Computed values

Formula  Space group  Case  Functional  Remark  Result  lab value
Al2In4P3As3  Cm  -  DFT-r2SCAN  -  formation energy -0.45 eV per atom  -
Mo3SSe5  Cm  sheet, 3 layers  HSE06@PBE  doubtful  ionization potential 4.69 eV  -
Ta3Hf2  C2/m  (100) slab, film thickness 20.7 Å  DFT (LDA)  -  surface energy 2.14 J/m²  -
AlGa4Sb2As3  Cm  -  DFT-r2SCAN  -  volume 25.1 Å³ per atom  -
alpha-silver gallate  R-3m  (11-20) slab, film thickness 6.0 Å  DFT (LDA)  -  electron affinity 5.02 eV  -
SiGe2  P3m1  Ga substituting for Si (next to 4 Si), 8.33% Ga  DFT-PBEsol  -  lattice constant a 3.972 Å; lattice constant c 19.36 Å; mean distance from the doped site to its 4 nearest neighbours 2.429 Å; change in volume per atom 0.438 %  -
Bi3SbSeTe5  P1  Pb_Sb defect, substitution level 1/4  r²SCAN+rVV10  -  lattice constant a 4.323 Å; lattice constant b 7.502 Å; lattice constant c 10.63 Å; mean distance from the doped site to its 6 nearest neighbours 3.184 Å; change in volume per atom -0.012 %  -
InSe  R3m  -  r²SCAN+D3(BJ)  -  theoretical smallest direct gap 0.734 eV  smallest direct gap = 1.35 eV (rhombohedral)
ZrHfCN  R3m  neutral N_C defect, 28 atoms per supercell, pure elements as reference  DFT-PBEsol  -  formation energy -2.00 eV  -
Zr3N2  R-3c  (0001) slab, film thickness 10.4 Å  DFT-r2SCAN  -  density of states within about 0.2 eV of the Fermi level 0.666 states/eV per atom  -
WMoS2Se2  P3m1  Br substituting for S (next to 3 Mo), 1 in 8  PET-OMat-S+D3(BJ) (machine-learned potential)  -  substitution energy 0.86 eV  -
PbCdTe2  R-3m  -  PET-OMat-S (machine-learned potential)  -  elastic constant C44 16.43 GPa  -
zircon-type ZrSiO4  -  (110) slab, film thickness 9.4 Å  RPBE  -  theoretical smallest direct gap 4.213 eV  -
ZnMgO2  P3m1  (11-20) slab, film thickness 6.6 Å  DFT (LDA)  -  theoretical smallest direct gap 2.075 eV  ZnMgO2 (alloy, P63mc): band gap = 4.5 eV (film)
hcp Pb  P63/mmc  -  DFT-PBE  -  density of states within about 0.2 eV of the Fermi level 0.579 states/eV per atom  -
3R-molybdenum(IV) selenide  -  isolated sheet, 1-layer  DFT-HSE06  doubtful: the step to a band edge, which was taken from another method's bands, may not hold here  ionization potential 5.74 eV  -